At the r2SCANh level, Ga2Al2P3As (P3m1) shows a calculated energy gap of 2.00 eV.
According to DFT (r2SCAN), LaCuP (I41md) has a ρ of 6.447 g/cc, a mean NN distance of 2.603 Å, a cell parameter a of 4.140 Å, a c of 14.03 Å and a mean Cu-site bond distance (CN = 3) of 2.364 Å.
At the DFT (r2SCAN) level, ramsdellite titanium dioxide (Pnma) (at 10 GPa) shows a V/N of 10.3 Å3/atom. Measurements on TiO2 (Pnma) at ambient pressure find a volume of 11.43 Å³/atom (diffraction).
According to DFT (r2SCAN), lead metaniobate (C2/m) has a formation energy from the elements of -2.64 eV per atom.
At the hybrid DFT (HSE06) level, NbRh3Ga2 (P4/mmm) (remark: without LO-TO splitting) shows a highest-frequency Γ mode without LO–TO splitting of 251 cm-1.
According to hybrid DFT (HSE06), ordered Rb0.2K0.8F (C2/m) has a Hill-averaged shear modulus G_H of 16.72 GPa, an E_VRH of 42.36 GPa, a ν (Hill average) of 0.267, a longitudinal acoustic velocity (polycrystalline average) of 4.343 km s⁻¹, a polycrystalline transverse sound velocity of 2.450 km s⁻¹ and a Debye temperature derived from elastic moduli of 298.5 K.
According to HISS+SOC, C15 TiCo2 (Fd-3m) has a near-Fermi-level density of states (DOS, window half-width ≈ 0.2 eV) of 0.777 states/eV per atom.
According to DFT (PBEsol), TiCu2Ga (Fm-3m) has a formation energy from the elements of -0.28 eV per atom.
At the DFT (r2SCAN) level, CaHfN2 (I41/amd) shows an electron band mass of 0.18 mₑ.
According to DFT (PBEsol), Pb3MgSeTe3 (Amm2) (remark: doubtful) has an average high-frequency dielectric constant of 20.63 and a polarization-averaged long-wavelength refractive index of 4.542.
At the hybrid DFT (HSE06) level, Ta2TiN3 (Amm2) shows a calculated energy gap of 0.00 eV.
At the hybrid DFT (HSE06) level, NiWP2 (P63/mmc) shows a near-Fermi-level density of states (DOS, window half-width ≈ 0.2 eV) of 0.185 states/eV per atom.
According to hybrid DFT (HSE06), ZnN (F-43m) has a V/N of 11.8 Å3/atom.
According to rev-vdW-DF2, NbRuSi (P-6m2) (+3% biaxial strain in the (10-10) plane) (remark: without LO-TO splitting) has a highest-frequency Γ mode without LO–TO splitting of 371 cm-1.
According to DD-r2SCANH, CsMg2GaSe4 (I-42m) has a calculated energy gap of 2.92 eV.
At the DFT (PBEsol) level, V3C2Si (P63/mmc) (on the lattice of Ti3C2Si) shows a 300 K lattice-scattering resistivity in the basal plane of 42.97 μΩ cm, a 300 K lattice-scattering resistivity along c of 120.0 μΩ cm, a λ of 0.909 and an average distance an electron travels between collisions at 300 K of 1.772 nm.